At the r²SCAN level, M'-yttrium orthotantalate shows a theoretical electronic band gap of 4.50 eV. Measurements on it find an optical gap of 5.1 eV (at an unstated temperature, from absorption and luminescence, on a powder). According to PBE+D3(BJ), WMoS4 (Pmma) has an a of 12.10 Å, a b-axis length of 3.152 Å, a lattice constant c of 5.459 Å, a mass density of 6.510 g/cm^3, an average distance from each atom to its closest neighbor of 2.401 Å and a mean interatomic distance between tungsten and its 6 nearest neighbouring atoms of 2.403 Å.